Calculated properties

With MACE-MPA-0 (machine-learned potential), we obtain for GaInO<sub>6</sub>Sc<sub>2</sub> (No. 187) a volume of 12 Å³ per atom. Calculations on AsGaInP (No. 156) (under 2 GPa) with PBEsol yield a volume of 23 Å³ per atom. With MS2, we obtain for B32 AlLi (under 8 GPa) a volume of 14 Å³ per atom. Calculations on SiTi (No. 65) (biaxially strained by +3% in the (001) plane) with PET-OMAD-S (machine-learned potential) yield a volume of 15 Å³ per atom. With vdW-DF-cx, we obtain for O<sub>2</sub>Ti (No. 180) a volume of 20 Å³ per atom. Experimentally, O2Ti (P42/mnm) has a volume of 10.41 Å³/atom (diffraction). Calculations on AlN (Fm-3m) (-2% biaxial strain in the (111) plane) with r2SCAN yield a volume of 8 Å³ per atom. Experimentally, unstrained AlN (P63mc) has a volume of 10.43 Å³/atom (diffraction). Calculations on AlAs<sub>4</sub>B<sub>3</sub> (No. 44) with r2SCAN+D3(BJ) yield a volume of 21 Å³ per atom. Calculations on Tl3Al3P3SbAs2 (P31m) with PET-MAD-S 1.6 (machine-learned potential) yield a volume of 26 Å³ per atom. With r2SCAN, we obtain for AlCu<sub>2</sub>O<sub>4</sub>Sc (No. 12) a volume of 11 Å³ per atom. With PBEsol, we obtain for Br<sub>2</sub>HfSr (No. 164) a volume of 24 Å³ per atom. With PBE, we obtain for NiAl2 (I4/mmm) a volume of 14 Å³ per atom. Calculations on IrPtSi<sub>2</sub> (No. 11) (biaxially strained by +0.75% in the (100) plane) with PBEsol yield a volume of 15 Å³ per atom.